r²SCAN run on HfVCoSi2 [I-4m2], on the lattice of HfZrCoSi2 finished: net magnetic moment = 0.8 μB/atom
DFT-LDA run on VSe (vanadium(II) selenide) [P63/mmc, hexagonal], +2.4% biaxial strain in the (10-10) plane, other dimensions held (remark: not the ground state) finished: net magnetic moment = 1.4 μB/atom
GGA-PBEsol run on Fe2GaC [P-6m2, hexagonal] finished: net magnetic moment = 0.0 μB/atom
GGA-PBEsol run on D019 WCo3 [P63/mmc], -1.2% biaxial strain in the (0001) plane finished: net magnetic moment = 0.2 μB/atom
HSE run on Ru4IrRhSi2 [P-4m2, tetragonal], on the lattice of Fe4IrRhSi2 finished: net magnetic moment = 1.0 μB/atom
DFT-LDA run on CrIr3 [P63/mmc, hexagonal], +2.25% uniaxial strain along [0001] finished: net magnetic moment = 0.0 μB/atom
mBEEF run on Rb2FeF5 [P4/mmm, tetragonal] finished: net magnetic moment = 0.0 μB/atom
vdW-DF2 run on Sr2HfIrO6 [C2/m], at 10 GPa finished: net magnetic moment = 0.1 μB/atom
r²SCAN run on Ni3Pt [P63/mmc, hexagonal], on the lattice of Ni3Fe finished: net magnetic moment = 0.6 μB/atom; vs expt.: unstrained Ni0.75Pt0.25 (alloy): saturation moment per atom 0.44 μB
r2SCAN+rVV10 run on MoTaSeTe3 [P3m1, trigonal] finished: net magnetic moment = 0.1 μB/atom
HISS run on Ni3Cu2 [R-3m, rhombohedral] finished: net magnetic moment = 0.5 μB/atom
GGA-PBEsol run on BaEuAg2Cu2Ge4 [C222], +2% uniaxial strain along [001], other dimensions held finished: net magnetic moment = 0.7 μB/atom
DFT-LDA run on CeRu2As2 [I4/mmm, tetragonal], -1% biaxial strain in the (001) plane finished: net magnetic moment = 0.1 μB/atom; vs expt.: unstrained CeRu2As2 (I4/mmm): saturation moment per atom 0.234 μB (powder, in a saturating field, along c, 2 K, high-field magnetisation along the easy axis)
GGA-PBEsol run on PtCo3 [Pm-3m, cubic], -0.8% biaxial strain in the (110) plane finished: net magnetic moment = 1.4 μB/atom
r2SCAN+rVV10 run on KNiRhCl6 [P-31m, trigonal] finished: net magnetic moment = 0.2 μB/atom
HISS run on VMnAl2 [P4/mmm, tetragonal] finished: net magnetic moment = 1.0 μB/atom